| Compound | Symmetry | System | Theory | Remark | Result | experiment |
|---|---|---|---|---|---|---|
| BaSrSc4O8 | P1 | - | MACE-MPA-0 (machine-learned potential) | - | volume 18.6 Å³/atom | - |
| FePt₂Zn | Pmmm, orthorhombic | spin spiral with a rotation angle of 120° | DFT (PBEsol) | - | mean distance to the nearest neighbour 2.650 Å | - |
| NpCo₂Ge₂ | I4/mmm, tetragonal | - | TASK | - | density of states within about 0.2 eV of the Fermi level 0.968 states/eV per atom; spin polarisation near the Fermi level 51.91 %; largest spin moment on one atom 3.970 μB | - |
| silver dicyanamide (AgC₂N₃) | Cmcm, orthorhombic | +2% axial strain along [001] at fixed cross-section | vdW-DF-cx | - | theoretical band gap 2.85 eV | - |
| Cs2NpCl6 | Fm-3m | - | DFT (PBEsol) | - | energy of formation -1.89 eV/atom | Cs2NpCl6 (P-3m1): formation enthalpy = -1960 kJ/mol (298 K, solution calorimetry in hydrochloric acid) |
| Ta₃VC₂P₂ | P3̄m1, trigonal | - | DFT (r2SCAN) | - | density of states within about 0.4 eV of the Fermi level 0.356 states/eV per atom | - |
| RhIn | C2/m, monoclinic | - | DFT (r2SCAN) | - | volume 17.0 Å³/atom | RhIn (Pm-3m): volume = 16.32 Å³/atom (diffraction) |
| In₄SiS₄ | Cc, monoclinic | +2% [010] uniaxial strain | evGW0@r2SCAN | - | theoretical smallest direct gap 1.096 eV | - |
| CoTiAl₆ | P6̄m2, hexagonal | - | EAM (force field) | doubtful: it relaxed to a cell whose proportions differ from the given one's by over 8%; without LO-TO splitting | top optical phonon 292 cm-1 | - |
| CsRb₂AsO₄ | I4̄2m, tetragonal | - | DFT (PBEsol) | - | energy of formation -1.69 eV/atom | - |
| Li₂Ti₇Nb₆O₃₀ | P3, trigonal | -4.5% axial strain along [11̄00] at fixed cross-section | DFT (r2SCAN) | - | energy relative to the unstrained cell 14.93 meV/atom; uniaxial stress, positive in tension -9.279 GPa | - |
| BaCdPt | P4/nmm, tetragonal | (001) plane strained biaxially by +2.4%, remaining dimensions unchanged | DFT (r2SCAN) | - | density of states within about 0.2 eV of the Fermi level 0.259 states/eV per atom; energy relative to the unstrained cell 9.005 meV/atom; mean in-plane stress, positive in tension 2.158 GPa | - |
| gallium(III) sulfide (Ga₂S₃) | Cm, monoclinic | - | DFT (PBEsol) | doubtful | hole mass (harmonic mean over directions) 1.035 m_e | - |
| carbon diselenide (CSe₂) | P4₂/mnm, tetragonal | - | optB88-vdW | doubtful | mean electron mass 1.17 m_e | - |
| CClN | P4/nmm, tetragonal | - | r2SCAN+D3(BJ) | doubtful | hole mass (harmonic mean over directions) 4.522 m_e | - |
| Ta₉Cu | Cmmm, orthorhombic | pressure: 1.5 GPa | DFT (r2SCAN) | - | lattice constant a 3.344 Å; lattice constant b 4.591 Å; lattice constant c 22.66 Å; density 16.15 g/cm³; mean distance to the nearest neighbour 2.778 Å; shortest distance from Ta to its first shell of neighbours 2.647 Å | - |
| Ca4Nb2O9 | P63/m | - | DFT (PBEsol) | - | theoretical band gap 4.01 eV | - |
| Mo₂GaC MAX phase | P6₃/mmc, hexagonal | - | TM | - | volume 13.1 Å³/atom | - |
| TiSi₄C₄Sn | Cm, monoclinic | - | DFT (r2SCAN) | doubtful: the average over energy may be far from the value at the Fermi level itself, and can even change the other way | density of states within about 0.2 eV of the Fermi level 0.156 states/eV per atom | - |
| CrMnAl₂ | P4/mmm, tetragonal | - | DFT (PBEsol) | - | lowest optical phonon at the zone centre (negative if imaginary) 176.8 cm⁻¹ | - |
| magnesium acetylide (MgC₂) | P4₂/mnm, tetragonal | - | HSEsol | - | theoretical smallest direct gap 3.840 eV | - |
| CrCo5 | Amm2 | - | MEAM (force field) | - | lowest optical phonon at the zone centre (negative if imaginary) 104.6 cm⁻¹ | - |
| Rh8FeCo | Cmmm | - | OFR2 | doubtful: it includes the strain energy of another functional's geometry | energy of formation 0.02 eV/atom | - |
| NbW₅Mo | Fmm2, orthorhombic | -2% equibiaxial strain in (010) | DFT (r2SCAN) | - | longest distance from W to its first shell of neighbours 3.225 Å; strain normal to the (010) plane 1.677 % | - |
| YGa | Cmcm | - | hybrid DFT (HSE06) | - | bulk modulus 70 GPa | - |
| TiGeO₄ | Cm, monoclinic | - | DFT (PBEsol) | - | energy of formation -2.35 eV/atom | - |
| Hf4MoWPb2 | P4/mmm | - | LAK | - | density of states within about 0.2 eV of the Fermi level 0.413 states/eV per atom | - |
| KTaSe₂ | P6₃/mmc, hexagonal | - | SG4 | - | lowest optical phonon at the zone centre (negative if imaginary) 34.05 cm⁻¹; mean electronic relative permittivity 11.23; long-wavelength refractive index (mean over directions) 3.351 | - |
| InGa₃N₂As₂ | Cm, monoclinic | pressure: 3 GPa | DFT (PBEsol) | - | theoretical band gap 0.00 eV | - |
| Zr2Co2Cu | C2/c | - | hybrid DFT (HSE06) | - | volume 15.4 Å³/atom | - |
| Ti₃Ni₄ | I4/mmm, tetragonal | at the lattice parameters of Ti₃Pd₄ | HSE12s | - | density of states within about 0.2 eV of the Fermi level 0.643 states/eV per atom | - |
| LuMn₆Se₈ | Fm3̄m, cubic | - | BLYP | not the ground state | net moment 1.63 μB/atom | - |